Calculated properties

formula; space group; system; theory; result; experiment
beta-cristobalite-type GeO2; I-42d; -; PBEsol+D3; average volume per atom 15 Å3/atom; GeO2 (P42/mnm): volume = 9.23 Å³/atom (diffraction)
CaCN2; R-3m; at 10 GPa; DFT (r2SCAN); "a-axis length 3.498 Å; unit-cell edge length c 14.73 Å; crystal density 2.555 g/cm3; average distance from each atom to its closest neighbor 1.508 Å; shortest N–neighbor distance in the first coordination shell 1.221 Å; longest N bond length in the first coordination shell 1.221 Å"; "CaCN2 (F5_1 type, R-3m) at ambient pressure: a = 3.68, c = 14.88 Å; CaCN2 (R-3m) at ambient pressure: density = 2.292 g/cm³ (293 K)"